{"formula": "monoclinic Rb4Ge3B6O17", "sg": "Cc, #9", "xc": "DFT-r2SCAN", "mean atomic volume [Å³ per atom]": 13.6, "measured": "volume = 13.53 Å³/atom (293 K, diffraction)"}
{"formula": "tetragonal SnIn14Zn", "sg": "P4/mmm, #123", "xc": "DFT-r2SCAN", "mean atomic volume [Å³ per atom]": 25.7}
{"formula": "tetragonal Zn3AgHf8", "sg": "P4/mmm, #123", "xc": "DFT-r2SCAN", "mean atomic volume [Å³ per atom]": 19.8}
{"formula": "trigonal RuCdKCl6", "sg": "P312, #149", "xc": "r2SCAN+rVV10", "mean atomic volume [Å³ per atom]": 27.2}